Simulation summary

crystal, space group, system, theory, remark, result, lab value
half-Heusler TaRhSn, -, -, N12, -, calculated smallest direct gap 1.384 eV, -
monoclinic HgSb2Se2Cl2, No. 12, -, PET-OMat-S (machine-learned potential), doubtful: it relaxed to a cell whose proportions differ from the given one's by over 8%, energy of formation -0.53 eV per atom, -
tetragonal AlB4N5, No. 82, +1.5% biaxial strain parallel to (001), PBEsol, without LO-TO splitting, top optical phonon 1012 cm⁻¹, -
Sc2HfTe4, Cmmm, -, rev-vdW-DF2, -, lowest optical phonon at the zone centre (negative if imaginary) 41.87 cm⁻¹, -
tetragonal RaAuSeF, No. 129, -0.5% biaxial strain parallel to (110), HSE06, -, volume 23.5 Å³ per atom, -
tetragonal LaSb2O4I, No. 123, -, PBEsol, -, mean electron mass 0.19 electron masses, -
tetragonal Ta2MoIr, No. 123, -, HSE06, -, volume 16.3 Å³ per atom, -
tetragonal AgCd2InS4, No. 121, -1.5% biaxial strain parallel to (001), DD-r2SCANH, -, calculated band gap 2.17 eV, -
rhombohedral TlFeB2O6, No. 148, -, DSH, not the ground state, calculated band gap 4.29 eV, -
cubic Ba2ScTiO6, No. 225, -, SevenNet-l3i5 (machine-learned potential), -, volume 14.0 Å³ per atom, -
SiP, P-3m1, +1% biaxial strain in the (0001) plane, HSE06+D3(BJ), -, calculated smallest direct gap 2.504 eV, unstrained SiP (Cmc21): band gap = 1.71 eV
monoclinic CuCdAlS3, No. 8, -2% biaxial strain parallel to (001), optB88-vdW, -, volume 20.9 Å³ per atom, -